First-principles data

r²SCAN+rVV10 gives Al2La8Ba2O3Te2 in I4/mmm a calculated bandgap of 0.00 eV.
DFT (r2SCAN) predicts that ZnInAlSnN4 in Pc has a clamped-ion permittivity ε_∞ computed with the r2SCAN functional of 6.09.
DFT (r2SCAN) gives calcium terbium sulfide (CaTb2S4) in I-42d (remark: 4f moments left out) a net magnetization of 0.00 μ_B/atom.
DFT (r2SCAN) predicts that hafnium niobium tungsten carbide (Hf2NbWC4) in R-3m has an E_f of -0.73 eV atom⁻¹.
DFT (r2SCAN) predicts that BaLa5AlSnN2 in P4/mmm has a bulk modulus of 62 GPa.
HSE06 with spin-orbit coupling where it matters, at 300 K gives beryllium silicon nitride in Pbam a conduction-band DOS effective mass from HSE06 of 0.79 m0.
DFT (r2SCAN) gives Na3PtAg2Sn3 intermetallic in Cmc21 an E_f of -0.24 eV atom⁻¹.
DFT (r2SCAN) predicts that Zr2SiSeS in P4/nmm has an average volume per atom of 19.0 A^3/atom.
DFT (r2SCAN) predicts that a (103)-oriented surface of yttrium nickel germanide (Y3Ni8Ge8) in I4/mmm (non-spin-polarized) has a surface energy γ of 1.39 J/m².
r²SCAN+rVV10 predicts that Cs2Sb3As3Te in P-1 has an E_f of -0.34 eV atom⁻¹.
DFT (r2SCAN) predicts that interstitial H in ScTi4N4 in I4/m (remark: in a cell of 18 atoms) has a H–host binding energy for a single guest atom of 0.45 eV and a volume change on inserting one H atom of -0.1 Å³.
DFT (r2SCAN) gives LiMoPd3 intermetallic in I4mm a ρ of 9.80 g cm⁻³, an energy relative to the most stable decomposition products of 60 meV/atom, a cohesive energy of the solid of 4.08 eV atom⁻¹ and an electronic density of states at the Fermi level N(E_F) of 0.52 per eV per atom.
r²SCAN+rVV10 predicts that cesium hafnium tantalum nitride (Cs2Hf4Ta2N9) in C2/m has a bulk modulus of 118 GPa.
DFT (r2SCAN) gives ordered Mg0.2Cd0.8O in C2/m a G of 60 GPa and a Young's modulus E of 159 GPa.
hybrid DFT (HSE06) gives La8Bi7IO32 in P1 a calculated bandgap of 1.51 eV.
DFT (r2SCAN) gives Au3CuY3CaSi4 in C2/m a G of 50 GPa and a Young's modulus E of 129 GPa.
r²SCAN+rVV10 predicts that Ca3Ni3Bi4 intermetallic in I-43d has a ρ of 8.06 g cm⁻³, an energy relative to the most stable decomposition products of 148 meV/atom, a cohesive energy of the solid of 3.57 eV atom⁻¹ and an electronic density of states at the Fermi level N(E_F) of 0.75 per eV per atom.
G0W0@r²SCAN predicts that calcium hafnium oxide (Ca2HfO4) in Pbam has a calculated E_g (G0W0) of 6.27 eV.
DFT (r2SCAN) predicts that a He interstitial defect (He_i) in niobium aluminum carbide (Nb3Al2C) in P4132 has a He–host binding energy for a single guest atom of -4.13 eV, a volume change on inserting one He atom of 6.2 Å³ and a difference in total cell magnetic moment (with minus without one interstitial He atom) of 0.00 Bohr magnetons.
hybrid DFT (HSE06) gives monoclinic yttrium(III) oxide a calculated bandgap of 5.61 eV. Experiment gives Y2O3 (bixbyite, Ia-3) a band gap of 5.5 eV.
DFT (r2SCAN) gives AlPt8IrCo4Fe2 in P4/mmm (remark: the magnetic order is undecided) a net magnetization of 0.00 μ_B/atom.
hybrid DFT (HSE06) gives PbO in Pbcm an average volume per atom of 21.8 A^3/atom. Experimentally, it has a volume of 19.08 Å³/atom (diffraction).
DFT (r2SCAN) gives V2Ti3MgSi2O16 in P-4 a ρ of 1.86 g cm⁻³, an energy relative to the most stable decomposition products of 83 meV/atom and a cohesive energy of the solid of 6.23 eV atom⁻¹.
hybrid DFT (HSE06) gives Zr2Si2Te4Se3 in P-1 a calculated E_g (direct) of 0.44 eV and a calculated E_g (with SOC) of 0.26 eV.